DFT results

At the DFT (r2SCAN) level, AlB2N3 [P63mc] (at 8 GPa) shows a lattice constant a of 2.723 Å, a lattice constant c of 13.49 Å, a density of 3.474 g/cm³, a mean distance to the nearest neighbour of 1.587 Å, a shortest distance from Al to its first shell of neighbours of 1.749 Å and a longest distance from Al to its first shell of neighbours of 1.866 Å.
According to DFT (r2SCAN), monoclinic BiSbSe<sub>5</sub>Sn<sub>2</sub> [Cm, monoclinic] has a lattice constant a of 13.35 Å, a lattice constant b of 5.916 Å, a lattice constant c of 9.426 Å, a density of 6.031 g/cm³, a mean distance to the nearest neighbour of 2.748 Å and a β of the conventional cell of 134.6 °.
At the hybrid DFT (HSE06) level, cubic Ba<sub>4</sub>O<sub>3</sub> [P-43m, cubic] ((111)-plane biaxial strain: +3.6%) shows a lattice constant a of 6.128 Å, a density of 4.325 g/cm³, a mean distance to the nearest neighbour of 2.538 Å, a longest distance from Ba to its first shell of neighbours of 2.619 Å and a strain normal to the (111) plane of -3.510 %.
At the hybrid DFT (HSE06) level, orthorhombic Au<sub>2</sub>NaPSe<sub>4</sub> [I222, orthorhombic] (P = 1.5 GPa) shows a lattice constant a of 6.402 Å, a lattice constant b of 8.946 Å, a lattice constant c of 7.058 Å, a density of 6.275 g/cm³, a mean distance to the nearest neighbour of 2.365 Å and a mean distance from the Na site to its 8 nearest neighbours of 3.285 Å.
According to DFT (r2SCAN), CsRbLa2O4 [P-6m2] (+1.5% biaxial strain in the (0001) plane) has a lattice constant a of 3.807 Å, a lattice constant c of 13.31 Å, a density of 5.567 g/cm³, a mean distance to the nearest neighbour of 2.636 Å, a shortest distance from Rb to its first shell of neighbours of 3.021 Å and a longest distance from Rb to its first shell of neighbours of 3.021 Å.
At the DFT (r2SCAN) level, cubic Cu<sub>4</sub>PtTi [F-43m, cubic] shows a lattice constant a of 6.721 Å, a density of 10.88 g/cm³, a mean distance to the nearest neighbour of 2.511 Å, a shortest distance from Pt to its first shell of neighbours of 2.786 Å and a longest distance from Pt to its first shell of neighbours of 2.910 Å.
According to DFT (r2SCAN), rhombohedral CdS<sub>4</sub>SeZn<sub>4</sub> [R3m, rhombohedral] has a lattice constant a of 3.891 Å, a lattice constant c of 48.54 Å, a density of 4.549 g/cm³ and a mean distance to the nearest neighbour of 2.370 Å.
At the DFT (r2SCAN) level, tetragonal CHf<sub>2</sub>InTi [P4/mmm, tetragonal] shows a lattice constant a of 4.504 Å, a lattice constant c of 4.244 Å, a density of 10.26 g/cm³ and a mean distance to the nearest neighbour of 2.368 Å.
At the DFT (r2SCAN) level, tetragonal Al<sub>3</sub>Ni<sub>2</sub>Ru [P4/mmm, tetragonal] shows a lattice constant a of 2.968 Å, a lattice constant c of 8.395 Å, a density of 6.725 g/cm³, a mean distance to the nearest neighbour of 2.510 Å and a mean distance from Al to its 14 nearest neighbours of 2.689 Å.
According to DFT (r2SCAN), B8 baria (+2.4% strain applied along the [1-100] axis) has a lattice constant a of 3.844 Å, a lattice constant c of 6.601 Å, a density of 6.141 g/cm³, a mean distance to the nearest neighbour of 2.731 Å, a shortest distance from Ba to its first shell of neighbours of 2.731 Å and a longest distance from Ba to its first shell of neighbours of 2.787 Å. In the lab, unstrained BaO (Fm-3m) shows a density of 5.992 g/cm³.
At the DFT (r2SCAN) level, orthorhombic Ir<sub>5</sub>W [Cmmm, orthorhombic] shows a lattice constant a of 3.867 Å, a lattice constant b of 11.53 Å, a lattice constant c of 3.884 Å, a density of 21.96 g/cm³ and a mean distance to the nearest neighbour of 2.688 Å.
According to DFT (r2SCAN), orthorhombic Ag<sub>2</sub>GeSTe<sub>2</sub> [Cmc2<sub>1</sub>, orthorhombic] (P = 2 GPa) has a lattice constant a of 12.99 Å, a lattice constant b of 7.320 Å, a lattice constant c of 6.777 Å, a density of 5.932 g/cm³, a mean distance to the nearest neighbour of 2.443 Å and a shortest distance from Ge to its first shell of neighbours of 2.299 Å.
According to DFT (r2SCAN), trigonal C<sub>2</sub>Ge<sub>2</sub>Nb<sub>3</sub>Ti [P3m1, trigonal] has a lattice constant a of 3.200 Å, a lattice constant c of 12.71 Å, a density of 7.303 g/cm³ and a mean distance to the nearest neighbour of 2.316 Å.
At the DFT (r2SCAN) level, cubic K<sub>2</sub>O<sub>6</sub>RuTi [Fm-3m, cubic] shows a lattice constant a of 7.754 Å, a density of 4.604 g/cm³ and a mean distance to the nearest neighbour of 2.083 Å.
According to DFT (r2SCAN), cubic FNa<sub>3</sub>Te [Pm-3m, cubic] (+1.2% strain applied along the [111] axis) has a lattice constant a of 4.679 Å, a density of 3.496 g/cm³, a mean distance to the nearest neighbour of 2.530 Å, a shortest distance from F to its first shell of neighbours of 2.339 Å, a longest distance from F to its first shell of neighbours of 2.339 Å and a mean transverse strain of -0.250 %. When unstrained FNa3Te (Pm-3m) is measured, a = 4.703 Å (powder, X-ray diffraction).
According to DFT (PBEsol), orthorhombic Ni<sub>2</sub>P<sub>2</sub>Sm [Fmmm, orthorhombic] ((001)-plane biaxial strain: +3%) has a lattice constant a of 5.633 Å, a lattice constant b of 5.639 Å, a lattice constant c of 9.167 Å, a density of 7.521 g/cm³, a mean distance to the nearest neighbour of 2.435 Å and a shortest distance from Ni to its first shell of neighbours of 2.285 Å.